Computed values

Compound	Symmetry	System	Theory	Remark	Result	measured
PtTe	#166	(0001) plane strained biaxially by +1%	PBE+D3(BJ)	-	strain normal to the (0001) plane -1.248 %	-
Li2ScFeF7	Imma	-	PBE+U	-	energy of formation -3.34 eV/atom	-
Hg₄SSeTe₂	#8	-	PET-MAD-S 1.6 (machine-learned potential)	without LO-TO splitting	top optical phonon 239 cm-1	-
zinc blende gallium phosphide	-	uniaxial strain ∥ [110]: +1%	GW (G0W0@PBE)	-	calculated band gap 2.00 eV	unstrained GaP (F-43m): band gap 2.27 eV
cubic perovskite AlLaO₃	-	uniaxial strain ∥ [110]: +2%	DFT (PBEsol)	doubtful	hole mass (harmonic mean over directions) 0.917 m_e	-
hexagonal Sb2Te	P-3m1	-0.5% biaxial strain in the (0001) plane	PBE+D3(BJ)	doubtful	density of states within about 0.2 eV of the Fermi level 0.090 states/eV per atom	-
Zn₃SeTe₂	#36	+4.5% (001) biaxial strain, out-of-plane dimension fixed	Stillinger-Weber (force field)	-	energy relative to the unstrained cell 47.48 meV/atom; mean in-plane stress, positive in tension 5.889 GPa	-
GdY	R-3m	-	DFT (PBE)	not the ground state	energy of formation 0.03 eV/atom	-
MgHgCl₄	#115	external pressure of 1 GPa	GW (G0W0@PBE)	-	calculated band gap 3.89 eV	-
ZrHfSi₂	#26	-	DFT (PBE)	-	density 7.754 g/cm³; mean distance to the nearest neighbour 2.601 Å; lattice constant a 3.797 Å; lattice constant b 5.284 Å; lattice constant c 6.958 Å; mean distance from the Hf site to its 7 nearest neighbours 2.775 Å	-
Ag₂PdH₄	#139	-	PET-OMat-S (machine-learned potential)	-	volume 10.7 Å³/atom	-
3R-molybdenum disulfide	#160	-	HSE06@PBE	-	calculated smallest direct gap 2.344 eV	-
Fe₃NiN	#221	-	r2SCAN meta-GGA	-	net moment 1.72 μB/atom	saturation moment per atom 1.43 μB (powder)
YInO₃ (yttrium indium oxide)	#155	-	DFT (PBEsol)	-	mean electron mass 0.31 m_e	-
Pd₂CoNiO₄	#10	uniaxial strain ∥ [001]: -1.5%	PET-OMat-S (machine-learned potential)	-	volume 10.9 Å³/atom	-
AuAsSn₂O₆	#25	-	HSE06@PBE	-	calculated band gap 1.35 eV	-
wurtzite InN	P63mc	+1.5% biaxial strain in the (10-10) plane	PET-OMat-S (machine-learned potential)	-	lowest optical phonon at the zone centre (negative if imaginary) 84.67 cm⁻¹	-
Ti2TaNbAl12	Pmmm	+2% uniaxial strain along [100]	LAK	-	density of states within about 0.4 eV of the Fermi level 0.285 states/eV per atom	-
CaCd2As2	P-3m1	-	DFT (PBEsol)	-	calculated band gap 0.27 eV	-
tetragonal yttrium tantalate	#88	-	DFT (PBEsol)	doubtful	hole mass (harmonic mean over directions) 1.921 m_e	-
Ba₃SeTe₂	#187	-	DFT (PBE)	-	lowest optical phonon at the zone centre (negative if imaginary) 38.68 cm⁻¹	-
Sn7Si	P3m1	+0.75% biaxial strain in the (0001) plane	SevenNet-0 (machine-learned potential)	-	volume 34.4 Å³/atom	-
PtZrTiS6	-	sheet	PBE+SOC	-	ionization energy 6.13 eV	-
BaSrFeBiSe₆	#216	-	DFT (PBE)	-	lattice constant a 10.46 Å; density 5.587 g/cm³; mean distance to the nearest neighbour 2.728 Å; shortest distance from Bi to its first shell of neighbours 2.792 Å; longest distance from Bi to its first shell of neighbours 2.792 Å	-